Computed values

CaNbN2 (R-3m)
functional: anisotropic Eliashberg theory in PBEsol
critical temperature within the anisotropic Migdal–Eliashberg formalism: 19.7 K

Sc<sub>8</sub>C<sub>2</sub>N<sub>3</sub> (#12)
functional: PBEsol
logarithmically averaged phonon energy ħω_log: 37.5 meV
λ⟨ω²⟩: 274 meV²

NbMo<sub>3</sub> (#71), (114) slab
functional: r²SCAN
vacuum work function: 4.1 eV

Ti3SnN2 (P63/mmc), double counting: following, bands: r2scan, kelvin: 600, wavelength: 5000
functional: r2SCAN+DMFT at 600 K with no U on the anions
paramagnetic gap from the DMFT optics calculation: 0.0 eV
reflectance at a wavelength of 5000 nm from dynamical mean-field theory: 90 %
α<sub>DMFT</sub>(λ = 5000 nm): 35.5 per μm
∫σ<sub>DMFT</sub>(ω)dω/∫σ<sub>band</sub>(ω)dω for ħω below 0.5 eV: 98 %
DMFT solar absorptance of a flat surface: 36.7 %
visible light transmittance of a 10 nm metal film (DMFT): 29 %

HfSiO<sub>4</sub> (#141), (100) slab
functional: r²SCAN
E<sub>surf</sub>: 1.2 J m-2

9R-BaRuO<sub>3</sub>
functional: r²SCAN
calculated electronic band gap: 0.0 eV

Zn<sub>2</sub>NBr (#33)
functional: r²SCAN
calculated electronic band gap: 2.5 eV
experimental value: band gap 3.28 eV

Zn<sub>2</sub>AlO<sub>2</sub>N (#36)
functional: Boltzmann equation in r2SCAN
wave-like tunneling fraction of the lattice thermal conductivity at 300 K from the Boltzmann transport equation with r2SCAN: 1.00 %
max/min LTC anisotropy at 300 K (DFT-r2SCAN + BTE): 1.13
lattice thermal conductivity along the least conductive direction at 300 K (BTE, r2SCAN): 23.56 W/m·K
average phonon linewidth-to-frequency ratio at 300 K from the Boltzmann transport equation with r2SCAN: 1.00 %
mean κ<sub>lat</sub> at T = 300 K obtained by solving the phonon Boltzmann equation with r2SCAN force constants: 25.50 W/m·K
average lattice thermal conductivity at 300 K for a grain size of 20 nm (r2SCAN): 4.63 W/m·K

BaAu<sub>3</sub>Zn<sub>2</sub> (#63)
functional: r²SCAN
bulk modulus: 71 GPa

VFe<sub>3</sub>Si<sub>2</sub> (#12)
functional: r²SCAN
V/N: 11 Å3/atom

CaGeN<sub>2</sub> (#122), (110) slab
functional: r2SCAN+rVV10
E<sub>surf</sub>: 1.7 J m-2

MnNiSi (#194)
functional: r²SCAN
bulk modulus: 149 GPa

Y<sub>3</sub>ScO<sub>6</sub> (#148)
functional: HSE06
lattice thermal conductivity along the a axis at 300 K from the Boltzmann transport equation with HSE06: 12.59 W/m·K
κ<sub>lat</sub> along the b axis at 300 K from the phonon Boltzmann equation in HSE06: 12.59 W/m·K
c-axis κ<sub>l</sub> at T = 300 K obtained by solving the BTE at the HSE06 level: 11.40 W/m·K
HSE06 BTE mean free path Λ<sub>50</sub> at 50% thermal conductivity accumulation at 300 K: 93.3 nm
Tr(κ<sub>L</sub>)/3 of the isotope-pure crystal at 300 K from the phonon Boltzmann equation with HSE06: 12.20 W/m·K
relative contribution of four-phonon processes to the scattering of heat-carrying modes at 300 K, from the Boltzmann transport equation with HSE06: 2.0 %

K2HgSnTe4 (I-42m)
functional: HSE06
magnetization M: 0.0 μB/atom

SiS<sub>2</sub> (#227), (110) slab
functional: r²SCAN
ionisation energy: 6.3 eV

Ba<sub>4</sub>SiAs<sub>4</sub> (#218)
functional: r2SCAN+rVV10
rigidity modulus: 22 GPa
Young's modulus E: 57 GPa

Mg<sub>2</sub>CdZnS<sub>4</sub> (#121), temperature: 300
functional: Boltzmann equation in the hybrid HSE06
orientationally averaged κ<sub>ph</sub> at T = 300 K from the BTE with HSE06 force constants: 10.57 W/m·K
smallest principal value of the HSE06 BTE lattice thermal conductivity tensor at 300 K: 8.62 W/m·K
ratio of largest to smallest principal lattice thermal conductivity at 300 K from the phonon Boltzmann equation at the HSE06 level: 1.34
average phonon linewidth as a percentage of frequency at 300 K from a BTE calculation at the HSE06 level: 1.10 %
fractional contribution of the wave-like channel to κ<sub>ph</sub> at T = 300 K (BTE, HSE06 force constants): 1.00 %

LiSi2N3 (Cmc21)
functional: r2SCAN+rVV10
density ρ: 3.02 g/cc
ΔE vs. competing phases: -110 meV per atom
cohesive energy (E<sub>coh</sub>): 5.65 eV/atom

Sc<sub>2</sub>Pt (#62), (201) slab
functional: r²SCAN
E<sub>surf</sub>: 1.4 J m-2

CuNbO<sub>3</sub>F (#2), share: 20
functional: PBE0 with 20% exact exchange
E<sub>g</sub> (PBE0, α = 20%): 4.02 eV

MgCd<sub>7</sub>O<sub>8</sub> (#156)
functional: Boltzmann equation in r2SCAN
max/min LTC anisotropy at 300 K (DFT-r2SCAN + BTE): 1.39
lattice thermal conductivity along the least conductive direction at 300 K (BTE, r2SCAN): 5.51 W/m·K
average phonon linewidth-to-frequency ratio at 300 K from the Boltzmann transport equation with r2SCAN: 1.52 %
mean κ<sub>lat</sub> at T = 300 K obtained by solving the phonon Boltzmann equation with r2SCAN force constants: 6.23 W/m·K

Sr2Bi2Te5 (P-3m1), temperature: 600, bands: hse06, carriers: electrons, doping: 19
functional: AMSET without the carriers' screening of phonons (r2SCAN's bands fitted to HSE06's, without spin-orbit coupling)
μ<sub>n</sub> at 600 K from AMSET: 36 cm²/(V s)
AMSET electron mobility along the second-best axis at 600 K: 48 cm²/(V s)
fraction of electron scattering due to polar phonons in the pure crystal at 600 K: 98 %
inverse electron lifetime due to polar phonons in the impurity-free crystal at 600 K: 149.9 per ps
AMSET carrier mobility at an n-type doping level of 10¹⁹ cm⁻³ and T = 600 K: 31 cm²/(V s)
σ (AMSET, n<sub>e</sub> = 10¹⁹ cm⁻³, T = 600 K): 49 S/cm

ZrPtSi (#62)
functional: r²SCAN
bulk modulus: 196 GPa

Sn<sub>3</sub>GeTe<sub>4</sub> (#160)
functional: Boltzmann equation in r2SCAN+rVV10
wave-like tunneling fraction of the lattice thermal conductivity at 300 K from the Boltzmann transport equation with r2SCAN: 7.46 %
max/min LTC anisotropy at 300 K (DFT-r2SCAN + BTE): 1.05
lattice thermal conductivity along the least conductive direction at 300 K (BTE, r2SCAN): 1.96 W/m·K
average phonon linewidth-to-frequency ratio at 300 K from the Boltzmann transport equation with r2SCAN: 3.06 %
average lattice thermal conductivity at 300 K (r2SCAN+rVV10): 2.02 W/m·K

MAX-phase V<sub>2</sub>GaN
functional: r²SCAN
E<sub>f</sub>: -0.9 eV/atom

BaZrTe<sub>3</sub> (#62), start: r²SCAN
functional: GW (G₀W₀@r2SCAN)
calculated electronic band gap: 0.2 eV

CsTeSe3 (P21/c)
functional: DD-r2SCANH with spin-orbit coupling
calculated electronic band gap: 1.4 eV

chalcopyrite ZnSiP2 (I-42d)
functional: r2SCAN+rVV10
E<sub>f</sub>: -0.4 eV/atom
experimental value: formation enthalpy -123.9 kJ/mol

LiLa<sub>3</sub>Al<sub>2</sub> (#164)
functional: r²SCAN
magnetization M: 0.0 μB/atom

Cu2GeO3 (Cmc21)
functional: r²SCAN
κ<sub>L</sub> along the highest-κ direction at 300 K (r2SCAN, BTE): 2.75 W/m·K

spinel CuInSnS<sub>4</sub> (#74), (110) slab
functional: r²SCAN
E<sub>surf</sub>: 0.4 J m-2

Bi4SiS7 (P-3m1)
functional: HSE06+D3
calculated smallest direct band-gap energy E<sub>g</sub>,dir: 0.93 eV
density ρ: 6.44 g/cc
ΔE vs. competing phases: 198 meV per atom